First-principles data

omega-phase Ti (at p = 6 GPa) was studied in DFT (r2SCAN), where its density of states N(E) averaged over approximately E$_{F}$ ± 0.2 eV equals 0.792 states/eV per atom.
Within LAK, AlPtCo (space group F$\bar{4}$3m) is found to have a density of states N(E) averaged over approximately E$_{F}$ ± 0.2 eV of 1.246 states/eV per atom, a mean magnitude of the group velocity on the Fermi surface of 2.481 10⁵ m/s, a spin polarization near E$_{F}$ of -72.14 % and a highest spin moment of any atom of 2.230 μ_B.
Within DFT (PBE), an ultrathin sheet of NbSe$_{2}$ (+0.5% in-plane biaxial strain) is found to have a density of states N(E) averaged over approximately E$_{F}$ ± 0.2 eV of 0.918 states/eV per atom, a strain energy E$_{s}$ of 0.602 meV/atom and a mean normal membrane stress (tension positive) of 0.592 N/m.
Within PW91, VTiSiGe (space group Pm) is found to have a density of states N(E) averaged over approximately E$_{F}$ ± 0.2 eV of 0.659 states/eV per atom and a mean magnitude of the group velocity on the Fermi surface of 3.370 10⁵ m/s.
Within DFT (PBEsol), a sheet of NbWS2Te2 (+0.5% biaxial strain in its plane) is found to have a density of states N(E) averaged over approximately E$_{F}$ ± 0.2 eV of 0.740 states/eV per atom.
Within r2SCAN+rVV10, MoPtSe$_{2}$Te$_{2}$ (space group P3m1) is found to have a density of states N(E) averaged over approximately E$_{F}$ ± 0.2 eV of 0.489 states/eV per atom.
PtNi (space group R$\bar{3}$m) (+1.5% shear deformation between [0001] and [11$\bar{2}$0]) was studied in DFT (PBEsol), where its density of states N(E) averaged over approximately E$_{F}$ ± 0.2 eV equals 1.430 states/eV per atom, its mean magnitude of the group velocity on the Fermi surface equals 3.402 10⁵ m/s, its spin polarization near E$_{F}$ equals -65.93 %, its highest spin moment of any atom equals 0.757 μ_B, its strain energy E$_{s}$ equals 0.916 meV/atom and its shear stress component equals 1.474 GPa. In the lab, unstrained Ni0.5Pt0.5 (alloy, Fm-3m) shows an ordered moment of 0.28 μB (for Ni, magnetic diffuse neutron scattering).
SnSi$_{4}$C$_{2}$Ge$_{3}$ (space group Cm) (ε_[001] = +1%, uniaxial) was studied in GFN1-xTB (tight binding), where its density of states N(E) averaged over approximately E$_{F}$ ± 0.2 eV equals 0.161 states/eV per atom, its strain energy E$_{s}$ equals 0.989 meV/atom and its stress along the uniaxial loading direction (positive for tension) equals 1.768 GPa.
Within DFT (r2SCAN), CrTiC$_{2}$ (space group R$\bar{3}$m) is found to have a density of states N(E) averaged over approximately E$_{F}$ ± 0.2 eV of 0.431 states/eV per atom and a mean magnitude of the group velocity on the Fermi surface of 3.167 10⁵ m/s.
Within optB88-vdW, Ti$_{2}$Zr$_{2}$Si$_{3}$Ge (space group Pm) is found to have a density of states N(E) averaged over approximately E$_{F}$ ± 0.2 eV of 0.281 states/eV per atom.
Within rSCAN, Ni4Sn3Si (space group Pm) (+3% biaxial strain in the (010) plane) is found to have a density of states N(E) averaged over approximately E$_{F}$ ± 0.2 eV of 0.326 states/eV per atom.
Al$_{2}$Zr$_{6}$CO (space group C2/m) was studied in DFT (PBEsol), where its density of states N(E) averaged over approximately E$_{F}$ ± 0.2 eV equals 0.634 states/eV per atom.
Within DFT (r2SCAN), an ultrathin sheet of NbSSe (uniaxial strain ε$_{yy}$ = +0.75%, y in-plane and ⊥ shortest lattice vector) is found to have a density of states N(E) averaged over approximately E$_{F}$ ± 0.2 eV of 0.927 states/eV per atom, a strain energy E$_{s}$ of 0.552 meV/atom and a uniaxial stress (tension positive) of 0.657 N/m.
NbSTe (space group P$\bar{6}$m2) was studied in optB88-vdW, where its density of states N(E) averaged over approximately E$_{F}$ ± 0.2 eV equals 1.115 states/eV per atom.
Within PW91, TiZrGe$_{2}$ (space group Pmn2$_{1}$) (constrained to the ZrTiSi$_{2}$ lattice) is found to have a density of states N(E) averaged over approximately E$_{F}$ ± 0.2 eV of 0.270 states/eV per atom.
Within DFT (PBE), Cr$_{2}$CGe (space group P6$_{3}$/mmc) (constrained to the Ti$_{2}$CGe lattice) is found to have a density of states N(E) averaged over approximately E$_{F}$ ± 0.2 eV of 0.724 states/eV per atom, a spin polarization near E$_{F}$ of 20.20 % and a highest spin moment of any atom of 1.261 μ_B.
Within revPBE, hexagonal InNi$_{2}$ (remark: doubtful) is found to have a density of states N(E) averaged over approximately E$_{F}$ ± 0.2 eV of 0.615 states/eV per atom.
Cu3Au-type Au$_{3}$Pd was studied in DFT (PBEsol), where its density of states N(E) averaged over approximately E$_{F}$ ± 0.2 eV equals 0.341 states/eV per atom and its mean magnitude of the group velocity on the Fermi surface equals 7.992 10⁵ m/s.
Within DFT (PBEsol), NiCoMn (space group P3m1) (remark: doubtful) is found to have a density of states N(E) averaged over approximately E$_{F}$ ± 0.2 eV of 1.704 states/eV per atom, a mean magnitude of the group velocity on the Fermi surface of 2.494 10⁵ m/s, an unscreened plasma energy averaged over polarisation directions of 6.014 eV, an intraband plasma energy for polarisation parallel to the basal plane of 6.534 eV, a free-carrier plasma energy in the c direction of 4.809 eV and a bulk resistivity × MFP, directional mean of 4.144 10⁻¹⁶ Ω m².
cubic perovskite RuBaO$_{3}$ (ε_[111] = -1%, uniaxial) was studied in revPBE (remark: doubtful), where its density of states N(E) averaged over approximately E$_{F}$ ± 0.2 eV equals 0.539 states/eV per atom and its highest spin moment of any atom equals 1.045 μ_B.
Fe3Ni3Si2 (space group Pmmm) (-2% biaxial strain in the (100) plane) was studied in DFT (LDA), where its density of states N(E) averaged over approximately E$_{F}$ ± 0.2 eV equals 0.844 states/eV per atom, its spin polarization near E$_{F}$ equals -60.09 % and its highest spin moment of any atom equals 1.926 μ_B.
Within LAK, Ru$_{3}$LaSi$_{2}$ (space group P6/mmm) (-0.8% (0001) biaxial strain) is found to have a density of states N(E) averaged over approximately E$_{F}$ ± 0.2 eV of 0.810 states/eV per atom.
Within DFT (PBEsol), Pb$_{2}$SbNbO$_{6}$ (space group P4/mmm) is found to have a density of states N(E) averaged over approximately E$_{F}$ ± 0.2 eV of 0.224 states/eV per atom.
CuAgHf$_{4}$ (space group C2/m) (ε_[001] = -1%, uniaxial) was studied in DFT (PBEsol), where its density of states N(E) averaged over approximately E$_{F}$ ± 0.2 eV equals 0.482 states/eV per atom, its strain energy E$_{s}$ equals 0.756 meV/atom and its stress along the uniaxial loading direction (positive for tension) equals -1.272 GPa.
Within DFT (PBEsol), TiTaN$_{2}$ (space group P4/mmm) (+1.6% (001) biaxial strain) is found to have a density of states N(E) averaged over approximately E$_{F}$ ± 0.2 eV of 0.423 states/eV per atom and a mean magnitude of the group velocity on the Fermi surface of 8.678 10⁵ m/s.
Within DFT (PBE), WC-type TaN (-1.5% (0001) biaxial strain) is found to have a density of states N(E) averaged over approximately E$_{F}$ ± 0.2 eV of 0.032 states/eV per atom, a strain energy E$_{s}$ of 12.56 meV/atom and an average of the two in-plane principal stresses (tension taken as positive) of -12.78 GPa.
Sn$_{2}$Au$_{3}$Co$_{3}$ (space group R$\bar{3}$m) (constrained to the Co$_{3}$Cu$_{3}$Sn$_{2}$ lattice) was studied in DFT (PBEsol), where its density of states N(E) averaged over approximately E$_{F}$ ± 0.2 eV equals 0.904 states/eV per atom, its spin polarization near E$_{F}$ equals -28.02 % and its highest spin moment of any atom equals 0.729 μ_B.
NiPtIr$_{2}$Si$_{4}$ (space group Pm) was studied in AM05, where its density of states N(E) averaged over approximately E$_{F}$ ± 0.2 eV equals 0.230 states/eV per atom.
Within PW91, TiAl2 (space group Fm-3m) (remark: doubtful) is found to have a density of states N(E) averaged over approximately E$_{F}$ ± 0.2 eV of 0.666 states/eV per atom.
Within DFT (LDA), NbZrHfN$_{3}$ (space group Imm2) (+2.25% (100) biaxial strain) is found to have a density of states N(E) averaged over approximately E$_{F}$ ± 0.2 eV of 0.369 states/eV per atom.
SnAg$_{2}$Li (space group Fm$\bar{3}$m) (constrained to the LiPd$_{2}$Sn lattice) was studied in DFT (r2SCAN), where its density of states N(E) averaged over approximately E$_{F}$ ± 0.2 eV equals 0.199 states/eV per atom and its mean magnitude of the group velocity on the Fermi surface equals 13.57 10⁵ m/s.
PbGe (space group F$\bar{4}$3m) was studied in DFT (PBE), where its density of states N(E) averaged over approximately E$_{F}$ ± 0.2 eV equals 0.187 states/eV per atom and its mean magnitude of the group velocity on the Fermi surface equals 7.897 10⁵ m/s.